DFT results

| formula | space group | theory | remark | result | lab value |
|---|---|---|---|---|---|
| NiThSi₃ | #65 | r2SCAN meta-GGA | - | volume per atom 17 Å³ per atom | - |
| Zr₂Ge | #62 | r2SCAN meta-GGA | the magnetic order is undecided | largest local moment 0.35 μB; μ_0M 0.13 T; magnitude of the spin polarisation P at the Fermi energy 15 %; energy by which FM order is favored over the best competing order 2 meV per magnetic atom | - |
| β-GaO₂H | #31 | r2SCAN meta-GGA | - | bulk modulus B_0 153 GPa | - |
| MgLa₂O₄ | #64 | G0W0 with spin-orbit coupling | - | calculated band gap 5.7 eV | - |
| gamma-MgH₂ | #60 | diffusion Monte Carlo on cohesion (with LDA's fixed nodes, against r²SCAN) | - | diffusion Monte Carlo correction to the cohesive energy -0.03 eV per atom | - |
| β-ZrSi | Cmcm | r2SCAN meta-GGA | - | magnetization M 0.0 μ_B/atom | - |
| Ru₇Sc₄Ge₆ | #229 | r2SCAN meta-GGA | - | bulk modulus B_0 175 GPa | - |
| corundum-type Nb₂Mg₄O₉ | - | r2SCAN meta-GGA | - | heat of formation -3.0 eV per atom | formation enthalpy -4424 kJ/mol, or -3.057 eV/atom (powder, DSC heat of reaction of MgO with Nb2O5) |
| rhombohedral Al₄C₃ | - | r²SCANh | - | calculated direct band gap 2.98 eV; theoretical density 3.00 g cm⁻³; E_hull (compound itself excluded from the hull) -237 meV per atom | density 2.99 g/cm³ (hexagonal) |
| Hg3AsBr3 | Pnma | r²SCAN+rVV10 | - | magnetization M 0.0 μ_B/atom | - |
| AlNi₄Ge₃ | #146 | r2SCAN meta-GGA | - | bulk modulus B_0 161 GPa | - |
| (332) CoFe₈ surface | #139 | r2SCAN meta-GGA | - | vacuum work function 4.1 eV | - |